DFT results

With PBEsol, we obtain for AuAlSiSe4 in I-4 an energy of formation of -0.45 eV per atom.
Calculations on LiC2S2 in C2/m with MACE-MPA-0 (machine-learned potential) (remark: doubtful: it relaxed to a cell whose proportions differ from the given one's by over 8%) yield an energy of formation of -0.17 eV per atom.
Calculations on the Ta-V-W compound Ta2V3W in R-3m with r²SCAN+D3(BJ)-ATM yield an energy of formation of -0.17 eV per atom.
With HSE06, we obtain for the rubidium nickel hydride Rb3NiH6 in Fm-3m an energy of formation of -0.11 eV per atom.
With r²SCAN, we obtain for ScTiNO2 in Imma an energy of formation of -2.79 eV per atom.
Calculations on the Ti-Mo compound Ti2Mo in C2/m with HSE06 (remark: doubtful: it includes the strain energy of another functional's geometry) yield an energy of formation of -0.07 eV per atom.
Calculations on C6H9BrN2S2 in C2/c with MACE-MPA-0+D3(BJ) (machine-learned potential) yield an energy of formation of -0.17 eV per atom.
With rVV10, we obtain for ordered Ti2Al0.5Ga0.5C in P-6m2 an energy of formation of -0.72 eV per atom.
With r²SCAN, we obtain for the cadmium mercury telluride Cd5Hg2Te7 in R3m an energy of formation of -0.46 eV per atom.
With MS1, we obtain for the lead magnesium zinc telluride PbMg2ZnTe4 in Pmm2 an energy of formation of -0.60 eV per atom.
Calculations on PdNi3 in Imm2 (spins ferromagnetic) with r²SCAN (remark: doubtful: it includes the strain energy of another functional's geometry) yield an energy of formation of 0.09 eV per atom.
Experiment gives NbC (Fm-3m) a formation enthalpy of -141 kJ/mol. With HSE06, we obtain for NbC (niobium carbide) in P-6m2 an energy of formation of -0.22 eV per atom.
Calculations on Ba2SrIrSe6 in Fm-3m with LDA (remark: doubtful: it includes the strain energy of another functional's geometry) yield an energy of formation of -1.00 eV per atom.
Calculations on Cu3ZnAl2 in Immm with PET-MAD-S 1.6 (machine-learned potential) yield an energy of formation of -0.18 eV per atom.
With LAK, we obtain for the strontium platinum silicide Sr2Pt4Si3 in I-4m2 (remark: doubtful: it includes the strain energy of another functional's geometry) an energy of formation of -0.92 eV per atom.
With PBEsol, we obtain for the strontium indium oxide Sr3In4O9 in R32 an energy of formation of -2.09 eV per atom.
Calculations on the gold indium antimonide Au4In3Sb in P2/c with MACE-MPA-0 (machine-learned potential) yield an energy of formation of -0.16 eV per atom.
Calculations on ordered In0.5AlGa0.5AsBi in Cm with SCAN+rVV10 yield an energy of formation of -0.15 eV per atom.
Calculations on Na4CaBi2 in R-3m with PBEsol yield an energy of formation of -0.49 eV per atom.
Calculations on Sn2MnSe3S3 in Cm with PBEsol (remark: doubtful: it includes the strain energy of another functional's geometry) yield an energy of formation of -0.38 eV per atom.
With r²SCAN, we obtain for CdFeC2O6 in R-3 an energy of formation of -1.47 eV per atom.
Calculations on the Ta-Ru-Zn compound Ta8Ru3Zn in P4/mmm with LDA (remark: doubtful: it includes the strain energy of another functional's geometry) yield an energy of formation of -0.15 eV per atom.
Calculations on Hf2ZrS4Te2 in P-3m1 with MACE-MPA-0 (machine-learned potential) (remark: doubtful: it includes the strain energy of another functional's geometry) yield an energy of formation of -1.30 eV per atom.
Calculations on the Cs-Rb-Ag-Bi compound CsRbAgBi in Ama2 with PBEsol yield an energy of formation of -0.30 eV per atom.
With PET-OMat-S (machine-learned potential), we obtain for CsYCdSe3 in Cmcm an energy of formation of -1.38 eV per atom.
Calculations on the Y-Ir-Ni compound Y4IrNi3 in I4/mmm with r²SCAN yield an energy of formation of -0.49 eV per atom.
With PET-OMat-S (machine-learned potential), we obtain for the Ti-Pb compound Ti3Pb5 in Pmmm an energy of formation of 0.19 eV per atom.
Calculations on the zirconium palladium silicide ZrPdSi in P-62m with r²SCAN yield an energy of formation of -1.00 eV per atom.
Calculations on Ta3Nb2CN4 in P3m1 with RPA@r²SCAN yield an energy of formation of -1.06 eV per atom.
With AM05, we obtain for the zirconium chromium aluminum carbide ZrCr2AlC2 in P6_3/mmc (remark: doubtful: it includes the strain energy of another functional's geometry) an energy of formation of -0.27 eV per atom.
With r²SCAN, we obtain for CsGeSbCl6 in P312 an energy of formation of -1.23 eV per atom.
Calculations on the palladium copper boride Pd6Cu2B in Fm-3m with mBEEF yield an energy of formation of -0.18 eV per atom.